Calculated properties

Li2BeB (space group P21/m) was studied in r2SCAN, where its volume per atom equals 13 Å3/atom. Within r2SCAN, LiPS2 (space group Cc) is found to have a volume per atom of 19 Å3/atom. Within r²SCAN+rVV10, Ca2GaGeN2 (space group P4mm) is found to have a volume per atom of 16 Å3/atom. Within r²SCAN+rVV10, Ga (space group R-3m) is found to have a volume per atom of 18 Å3/atom. In the lab, Ga (Cmcm) shows a volume of 18.63 Å³/atom (220 K, diffraction). LaNiIn3Sn (space group Cmcm) was studied in r2SCAN, where its volume per atom equals 23 Å3/atom. VWP2 (space group Imm2) was studied in PBEsol, where its volume per atom equals 14 Å3/atom. Y3Al (space group Pm-3m) was studied in PBEsol, where its volume per atom equals 26 Å3/atom. ThO(CN2) (space group Cmcm) was studied in r2SCAN, where its volume per atom equals 13 Å3/atom.